Calculated properties

| compound | symmetry | system | functional | remark | average volume per atom [Å3/atom] | experimental value |
|---|---|---|---|---|---|---|
| tetragonal AlPtMo6 | P-4m2 | uniaxial strain ε = +1.5% along [100] | PBEsol | - | 15.2 | - |
| GeTiO4 | P-421m | - | PET-OMat-S (machine-learned potential) | - | 10.2 | - |
| Hg2SeTe | P3m1 | - | SevenNet-0 (machine-learned potential) | - | 34.0 | - |
| rhombohedral InTe | R3m | - | PBE+D3(BJ) | - | 35.2 | InTe (Fm-3m): volume 29.22 Å³/atom (diffraction) |
| tetragonal TiPbO3 | - | - | MACE-MPA-0 (machine-learned potential) | doubtful: it relaxed to a cell whose proportions differ from the given one's by over 8% | 14.4 | volume 12.66 Å³/atom (90 K, diffraction) |
| trigonal TlCsBr2 | P-3m1 | - | PET-MAD-S 1.6 (machine-learned potential) | - | 42.5 | - |
| cubic ordered Sr0.5Ca0.5Zr0.5Ti0.5O3 | F-43m | - | MACE-MPA-0 (machine-learned potential) | - | 13.2 | - |
| cubic ScBSF4 | F-43m | - | SevenNet-0 (machine-learned potential) | - | 12.1 | - |
| WC-type WN | - | (0001) in-plane biaxial strain of -0.75% | LDA | - | 9.9 | unstrained WN (P-6m2): volume 10.23 Å³/atom (diffraction) |
| trigonal SnSi2Ge3 | P3m1 | uniaxial strain ε = +1% along [0001] | PBEsol | - | 23.8 | - |
| rhombohedral ordered Hf0.75Ti0.25N | R-3m | - | optB88-vdW | - | 11.3 | - |
| orthorhombic In2Sc5N7 | Immm | uniaxial strain ε = -2.4% along [100] | PET-OMAD-S (machine-learned potential) | - | 11.4 | - |
| monoclinic ordered Sn0.5Ge0.25Si0.25 | Pm | - | PBEsol | - | 27.8 | - |
| NaCl-type SnSe | - | - | vdW-DF2 | - | 32.1 | volume 27.27 Å³/atom (diffraction) |
| trigonal ordered CdSe0.5Te0.5 | P3m1 | (0001) in-plane biaxial strain of +3% | r²SCAN | - | 33.1 | - |
| HfSnS2Se2 | P3m1 | - | r2SCAN+D3(BJ) | - | 24.4 | - |
| TiTa2Al9 | Fmmm | - | PBEsol | - | 15.6 | - |
| orthorhombic ordered MgS0.25Se0.5Te0.25 | Pmm2 | - | PW91 | - | 28.2 | - |
| tetragonal Pb6S3Se2Te | P4/mmm | under an applied pressure of 2 GPa | TPSS | - | 28.1 | - |
| hexagonal MgTl3 | P63/mmc | uniaxial strain ε = +3% along [11-20] | PBE | - | 28.4 | - |
| rhombohedral ZrAl2SrO6 | R32 | - | PBE | - | 10.5 | - |
| hexagonal GeTe | P63/mmc | - | r²SCAN | - | 27.2 | GeTe (Fm-3m): volume 27.27 Å³/atom (diffraction) |
| Sr2TiNbO6 | P4/mmm | - | PBEsol | - | 12.4 | - |
| rock-salt NbN | - | - | RPBE | - | 10.9 | volume 10.47 Å³/atom (diffraction) |
| YPb2TaO6 | P4/mmm | at 12 GPa | PET-OMat-S (machine-learned potential) | - | 14.0 | - |
| orthorhombic Ti2ScKO6 | Amm2 | - | SevenNet-0 (machine-learned potential) | - | 12.2 | - |
| Ge2Si3C5 | P3m1 | - | PBE | - | 11.2 | - |
| CuAl3 | P4/mmm | - | EAM (force field) | - | 14.1 | - |
| rhombohedral ordered In0.5GaAl0.5O3 | R3 | - | PBE | - | 10.4 | - |
| In8P7As | R3 | - | PBEsol | - | 23.2 | - |
| monoclinic ordered Si0.5Sn0.5 | Cm | (100) in-plane biaxial strain of +2% | PBEsol | - | 27.6 | - |
| monoclinic CuMgF3 | P2/m | - | PBE | - | 13.4 | - |